Calculated properties

## ScLiSTe (space group R-3m)
r2SCAN results
theoretical density: 3.897 g/cm3
mean nearest-neighbour (NN) spacing: 2.646 Å
cell length a: 4.333 Å
lattice parameter c: 33.27 Å
average Sc-site bond length (4 nearest neighbors): 2.596 Å

## AuGe2SiP4 (space group No. 42)
r2SCAN results
theoretical density: 5.057 g/cm3
mean nearest-neighbour (NN) spacing: 2.317 Å

## Mg2HfTiO6 (space group R3)
HSE06 results
theoretical density: 5.747 g/cm3
mean nearest-neighbour (NN) spacing: 1.963 Å
cell length a: 5.162 Å
lattice parameter c: 13.94 Å
average distance from Ti to its 3 nearest neighbors: 1.884 Å
average distance from Hf to its 3 nearest neighbors: 2.000 Å

## Li3SbS4 (space group No. 215)
r2SCAN results
theoretical density: 2.596 g/cm3
mean nearest-neighbour (NN) spacing: 2.384 Å
cell length a: 5.575 Å
average Li-site bond length (4 nearest neighbors): 2.434 Å

## InGa3PBi3 (space group No. 156)
r2SCAN results
theoretical density: 6.693 g/cm3
mean nearest-neighbour (NN) spacing: 2.661 Å
cell length a: 4.389 Å
lattice parameter c: 14.61 Å
average Bi-site bond length (4 nearest neighbors): 2.753 Å

## AgCu2AsTe4 (space group No. 31)
PBEsol results
theoretical density: 6.261 g/cm3
mean nearest-neighbour (NN) spacing: 2.558 Å
cell length a: 8.557 Å
unit cell dimension b: 7.259 Å
lattice parameter c: 7.005 Å
average Te-site bond length (4 nearest neighbors): 2.609 Å

## Sc4Sb3Se (space group No. 221)
r2SCAN results
theoretical density: 5.338 g/cm3
mean nearest-neighbour (NN) spacing: 2.895 Å
cell length a: 5.790 Å
average Sb-site bond length (6 nearest neighbors): 2.895 Å

## SrHfPd2 (space group P4/mmm)
PBEsol results
theoretical density: 9.411 g/cm3
mean nearest-neighbour (NN) spacing: 2.911 Å
cell length a: 3.385 Å
lattice parameter c: 7.374 Å
average Sr-site bond length (8 nearest neighbors): 3.298 Å

## AlInGa4PAs5 (space group No. 25)
HSE06 results
theoretical density: 4.894 g/cm3
mean nearest-neighbour (NN) spacing: 2.443 Å
cell length a: 4.045 Å
unit cell dimension b: 12.12 Å
lattice parameter c: 5.716 Å
average distance from In to its 4 nearest neighbors: 2.574 Å

## ordered In0.75Al0.25As0.5P0.5 (space group No. 25)
HSE06 results
theoretical density: 4.737 g/cm3
mean nearest-neighbour (NN) spacing: 2.496 Å
cell length a: 4.172 Å
unit cell dimension b: 8.323 Å
lattice parameter c: 5.888 Å
average distance from P to its 4 nearest neighbors: 2.524 Å

## Ga5P3Sb2 (space group Imm2)
r2SCAN results
theoretical density: 4.869 g/cm3
mean nearest-neighbour (NN) spacing: 2.410 Å
cell length a: 4.045 Å
unit cell dimension b: 20.30 Å
lattice parameter c: 5.689 Å
average Ga-site bond length (4 nearest neighbors): 2.481 Å

## SrC2 (space group No. 12)
PBEsol results
theoretical density: 3.308 g/cm3
mean nearest-neighbour (NN) spacing: 1.751 Å
cell length a: 7.483 Å
unit cell dimension b: 4.038 Å
lattice parameter c: 7.778 Å
β (conventional cell): 107.5 °
experiment: SrC2 (tetragonal, I4/mmm): density = 3.2 g/cm³

## Cu2ZnSnSe2Te2 (space group No. 42)
r2SCAN results
theoretical density: 5.820 g/cm3
mean nearest-neighbour (NN) spacing: 2.497 Å
cell length a: 8.318 Å
unit cell dimension b: 8.416 Å
lattice parameter c: 11.81 Å
average Zn-site bond length (4 nearest neighbors): 2.571 Å

## ScCu4ZnAl2 (space group No. 123)
r2SCAN results
theoretical density: 6.284 g/cm3
mean nearest-neighbour (NN) spacing: 2.587 Å
average Sc-site bond length (12 nearest neighbors): 2.779 Å

## KCdP (space group No. 187)
r2SCAN results
theoretical density: 3.580 g/cm3
mean nearest-neighbour (NN) spacing: 2.883 Å
cell length a: 4.382 Å
lattice parameter c: 5.091 Å
average K-site bond length (12 nearest neighbors): 3.589 Å

## NaSnIrH6 (space group No. 156)
r2SCAN results
theoretical density: 5.494 g/cm3
mean nearest-neighbour (NN) spacing: 1.832 Å
cell length a: 4.821 Å
lattice parameter c: 5.105 Å
average Sn-site bond length (15 nearest neighbors): 2.752 Å

## BaCu2Se2 (space group No. 164)
HSE06 results
theoretical density: 6.061 g/cm3
mean nearest-neighbour (NN) spacing: 2.660 Å
cell length a: 4.273 Å
lattice parameter c: 7.316 Å
average Ba-site bond length (6 nearest neighbors): 3.214 Å

## NbMo (space group No. 12)
r2SCAN results
theoretical density: 9.384 g/cm3
mean nearest-neighbour (NN) spacing: 2.760 Å
cell length a: 9.691 Å
unit cell dimension b: 4.547 Å
lattice parameter c: 5.535 Å
β (conventional cell): 124.7 °

## Pb6S2Te3Se (space group No. 8)
HSE06 results
theoretical density: 7.888 g/cm3
cell length a: 23.05 Å
unit cell dimension b: 4.437 Å
lattice parameter c: 7.728 Å
β (conventional cell): 109.6 °
average distance from Te to its 6 nearest neighbors: 3.231 Å

## scheelite-type CaSeO4
r2SCAN results
theoretical density: 4.068 g/cm3
mean nearest-neighbour (NN) spacing: 1.788 Å
cell length a: 5.069 Å
lattice parameter c: 11.63 Å
average distance from Se to its 4 nearest neighbors: 1.656 Å
experiment: density = 3.93 g/cm³ (tetragonal), a = 5.054, c = 11.678 Å (single crystal, single-crystal X-ray diffraction)

## BaAuZn2 (space group R3m)
r2SCAN results
theoretical density: 7.636 g/cm3
mean nearest-neighbour (NN) spacing: 2.797 Å
cell length a: 4.500 Å
lattice parameter c: 17.30 Å
average Au-site bond length (6 nearest neighbors): 2.683 Å

## CsNaO (space group P4/nmm)
HSE06 results
theoretical density: 4.243 g/cm3
mean nearest-neighbour (NN) spacing: 2.604 Å
cell length a: 3.919 Å
lattice parameter c: 8.759 Å
average distance from the Cs site to the atoms in its nearest-neighbour shell: 3.079 Å

## Cd2BaP2 (space group No. 139)
HSE06 results
theoretical density: 5.649 g/cm3
mean nearest-neighbour (NN) spacing: 2.860 Å
cell length a: 4.269 Å
lattice parameter c: 13.68 Å
average Cd-site bond length (4 nearest neighbors): 2.700 Å

## Hg2SnGeP4 (space group I-4)
r2SCAN results
theoretical density: 6.223 g/cm3
mean nearest-neighbour (NN) spacing: 2.421 Å
cell length a: 5.819 Å
lattice parameter c: 11.29 Å
average Hg-site bond length (4 nearest neighbors): 2.561 Å